At the DFT-PBE level, Cu (Fm-3m) shows a density of electronic states g(E) within roughly 0.2 eV on either side of the Fermi level of 0.307 states/eV per atom and a Fermi-surface average of vF of 10.77 10⁵ m/s.
At the DFT (r2SCAN) level, ordered Hf0.75Zr0.25O2 (P-4m2) (biaxial ε∥ = -2%, (100) plane) shows an electron band mass of 0.98 m0.
At the DFT-PBEsol level, intermetallic BaMg2Bi2 (P-3m1) (constrained to the BaMg2Sb2 lattice) shows a computed VBM–CBM gap of 0.61 eV.
According to DFT (LDA), chromium iron cobalt silicide (CrFeCoSi) (F-43m) (pressurized to 10 GPa) has a magnetic moment per atom of 0.45 μ_B/atom. Experimentally, CrFeCoSi (alloy, Fm-3m) at ambient pressure has a saturation moment per atom of 0.705 μB (saturation magnetization).
According to DFT (r2SCAN), silver selenide (Ag2Se) (P2_12_12_1) (biaxial ε∥ = +0.75%, (001) plane) has a strain energy of 0.391 meV atom⁻¹ and an average in-plane normal stress (+ tensile, − compressive) of 0.419 GPa.
According to DFT-PBE, NbReS4 (P-6m2) has a density of electronic states g(E) within roughly 0.2 eV on either side of the Fermi level of 0.753 states/eV per atom.
According to PBE+D4, copper indium telluride (CuInTe2) (C2/m) (biaxial ε∥ = -0.5%, (100) plane) has a density of electronic states g(E) within roughly 0.2 eV on either side of the Fermi level of 0.630 states/eV per atom, a Fermi-surface average of vF of 6.096 10⁵ m/s, a strain energy of 0.196 meV atom⁻¹ and an average in-plane normal stress (+ tensile, − compressive) of -0.403 GPa.
At the PET-MAD-S 1.6 (machine-learned potential) level, intermetallic ZrCuHg2 (F-43m) (biaxial ε∥ = +2%, (001) plane) shows an average volume per atom of 18.8 Å³/atom. When unstrained ZrCuHg2 (F-43m) is measured, the volume is 21.07 Å³/atom (diffraction).